DFT results

Task: estimate the SCAN0 result for SnSi$_5$ in I$\bar{4}$m2, #119 (at 4.5 GPa).
Answer: calculated bandgap energy 1.65 eV

Task: estimate the LDA result for calcite CaCO$_3$ (at 7.5 GPa).
Answer: atomic volume 10.8 Å³ per atom
Experiment gives CaCO3 (R-3c) at ambient pressure a volume of 12.27 Å³/atom (diffraction).

Task: estimate the PBEsol result for ScNiAl$_2$ in P4/mmm, #123.
Answer: D(E) averaged from about 0.4 eV below to about 0.4 eV above E$_F$ 0.680 states/eV per atom and frequency of the highest optical mode at Γ in the computed cell 415.9 1/cm

Task: estimate the evGW@r2SCAN result for YBiO$_2$I$_2$ in P4mm, #99.
Answer: calculated lowest direct band-gap energy E$_{dir}$ 3.953 eV